Calculated properties

At the DFT (PBE) level, Zn6GaAl3O12 (Cm) (+1% uniaxial strain along [001]) shows a directionally averaged hole effective mass (harmonic mean) of 1.159 m0, an elastic strain energy of 0.408 meV/atom and a tension-positive uniaxial stress of 1.209 GPa.
According to DFT (PBEsol), InAgTi2 (P4mm, no. 99) ([100] axis strained uniaxially by +1%) has a DOS near EF (about ±0.2 eV) of 0.932 states/eV per atom and an average band velocity magnitude at EF of 2.716 10⁵ m/s.
At the DFT (PBEsol) level, scandium niobate (P-4m2, no. 115) shows a lattice parameter along the a axis of 3.481 angstrom, a unit-cell edge length c of 5.155 angstrom, a density of 5.368 g/cm3, a mean distance to the closest neighbouring atom of 2.004 angstrom, a distance from niobium to the closest atom in its first coordination shell of 1.967 angstrom and a maximum first-shell bond length around niobium of 1.967 angstrom.
At the DFT (PBE) level, HfCaO2S (P4/mmm, no. 123) shows a lowest zone-centre optic mode frequency (negative when imaginary) of -195.1 cm⁻¹.
At the CHGNet 0.3.0 (machine-learned potential) level, AuCu3-type Sn3Y (-3.6% [111] uniaxial strain, lateral dimensions fixed) shows an elastic strain energy of 5.006 meV/atom and a tension-positive uniaxial stress of -1.878 GPa.
According to DFT (PBE), Al2YBSb4 (P3m1, no. 156) has an E_form of 0.08 eV/atom.
At the SevenNet-0 (machine-learned potential) level, SnZrHfSe6 (P3m1, no. 156) shows a lowest zone-centre optic mode frequency (negative when imaginary) of 20.93 cm⁻¹.
According to DFT (PBE), VWMoSi6 (Fmm2) has a lattice parameter along the a axis of 4.526 angstrom, a unit-cell parameter b of 7.853 angstrom, a unit-cell edge length c of 13.56 angstrom, a density of 6.878 g/cm3, a mean distance to the closest neighbouring atom of 2.588 angstrom and a distance from molybdenum to the closest atom in its first coordination shell of 2.607 angstrom.
At the LDA (VWN) level, CoWGe (P-62m, no. 189) (spin-paired calculation) shows a calculated band gap of 0.00 eV.
According to PET-OMAD-S (machine-learned potential), gallium phosphide (lattice fixed to that of InP) has a polycrystalline longitudinal sound velocity of 4.581 km s⁻¹, a shear sound speed (polycrystalline) of 3.270 km s⁻¹ and a θD from elastic constants of 358.5 K. Experiment gives unstrained GaP (cubic, F-43m) a Debye temperature of 445 K (300 K).
According to rSCAN, a 2D slab of MoNbS4 has a calculated band gap of 0.00 eV.
At the MACE-MPA-0 (machine-learned potential) level, MgBaLi4Si2 (Pmm2, no. 25) (under biaxial strain of -3.6% in the (100) plane) (remark: doubtful: it relaxed to a cell whose proportions differ from the given one's by over 8%) shows an atomic volume of 19.8 Å³/atom.
At the DFT (PBEsol) level, scheelite-type samarium arsenate shows an atomic volume of 12.2 Å³/atom.
According to DFT (PBE), CrMnTe2 (Pmma) (started as Pmc21) has a total magnetic moment per atom of 1.93 Bohr magnetons per atom.
According to DFT (PBE), ZrSiN2O (P21, no. 4) (remark: doubtful) has an electron effective mass m* of 2.66 m0.
At the DFT (PBE) level, titanium nitride (pressure: 6 GPa) shows an atomic volume of 9.4 Å³/atom. Experimentally, TiN (Fm-3m) at ambient pressure has a volume of 9.49 Å³/atom (diffraction).
At the MACE-MPA-0 (machine-learned potential) level, SnZrSr2S6 (P-3m1, no. 164) (remark: without LO-TO splitting) shows a highest optical phonon frequency at Γ of 353 cm⁻¹.
At the DFT (PBEsol) level, Zn3Cd2S4Se (R3m, no. 160) (ε_biax = -3.6% in the (0001) plane, all other strains zero) shows a calculated band gap of 0.69 eV.
According to r2SCAN meta-GGA, Pb2ZrO6 (C222, no. 21) (pressure: 1.5 GPa) has a lattice parameter along the a axis of 6.009 angstrom, a unit-cell parameter b of 10.79 angstrom, a unit-cell edge length c of 6.906 angstrom, a density of 4.461 g/cm3, a mean distance to the closest neighbouring atom of 1.980 angstrom and an average distance from the Pb site to its 4 nearest neighbors of 2.034 angstrom.
At the MACE-MPA-0 (machine-learned potential) level, MoWN2 (Pmm2, no. 25) ([001] axis strained uniaxially by -2.4%) shows an elastic strain energy of 9.718 meV/atom and a tension-positive uniaxial stress of -13.52 GPa.
At the r2SCAN meta-GGA level, niobium pentoxide (Pbam, no. 55) (under biaxial strain of -0.75% in the (001) plane) shows an atomic volume of 16.9 Å³/atom. In the lab, unstrained Nb2O5 (C2/c) shows a volume of 11.91 Å³/atom (diffraction).
According to DFT (PBEsol), antiperovskite La3InN (Pm-3m) (+1.2% biaxial strain in the (001) plane) has an atomic volume of 26.4 Å³/atom. In experiments on unstrained La3InN (Pm-3m), the volume is 26.96 Å³/atom (diffraction).
According to WC, LiNbO3-type FeTiO3 (remark: doubtful: it includes the strain energy of another functional's geometry) has an E_form of -2.26 eV/atom. Measurements on FeTiO3 (ilmenite, R-3) find a formation enthalpy of -2.5523 eV/atom (298 K).
According to r2SCAN meta-GGA, W2MoO9 (Cmmm, no. 65) has a maximum first-shell bond length around molybdenum of 1.898 angstrom.
At the SevenNet-l3i5 (machine-learned potential) level, Mg2PBr (P3m1, no. 156) (under biaxial strain of -3.6% in the (0001) plane) shows an elastic strain energy of 22.94 meV/atom and an average in-plane stress (σxx + σyy)/2 (tensile > 0) of -4.555 GPa.
According to AM05, Li8HfO6 (R-3) (+1.6% biaxial strain in the (0001) plane, other dimensions held) (remark: doubtful: it includes the strain energy of another functional's geometry) has an elastic strain energy of 1.520 meV/atom.
According to DFT (PBEsol), AlInP2 (P3m1, no. 156) (P3m1 ordering, 33% unlike pairs) has a density of 3.708 g/cm3, a mean distance to the closest neighbouring atom of 2.418 angstrom, a lattice parameter along the a axis of 4.009 angstrom and a unit-cell edge length c of 19.66 angstrom.
At the DFT (PBEsol) level, a 2D slab of GaFeO2Br2 shows a mean distance to the closest neighbouring atom of 2.114 angstrom, a thickness excluding van der Waals radii of 5.445 angstrom, a lattice parameter along the a axis of 3.412 angstrom, a unit-cell parameter b of 3.693 angstrom and an average distance from the Br site to its 2 nearest neighbors of 2.495 angstrom.
According to PET-MAD-S 1.6 (machine-learned potential), AlCdIr4B4 (C2/m, no. 12) has a Hill-averaged shear modulus GH of 74.70 GPa and a Hill-averaged Young's modulus of 198.2 GPa.
At the MEAM (force field) level, Co7Pd3 (P3m1) (-1% uniaxial strain along [1-100]) shows an atomic volume of 12.3 Å³/atom.
According to DFT (PBE), face-centered cubic ruthenium has a DOS near EF (about ±0.2 eV) of 1.114 states/eV per atom, an average band velocity magnitude at EF of 6.648 10⁵ m/s, a Hill-averaged shear modulus GH of 182.6 GPa, a Hill-averaged Young's modulus of 457.5 GPa, an elastic tensor component C11 of 469.1 GPa and an elastic tensor component C12 of 227.2 GPa. Measurements on Ru (P63/mmc) find a shear modulus of 172 GPa. Measurements on Ru (hcp, P63/mmc) find a Young's modulus of 432 GPa.
According to DFT (PBEsol), Sn2NiPdAg4 (Pm, no. 6) (under biaxial strain of +2% in the (001) plane) has a calculated band gap of 0.00 eV.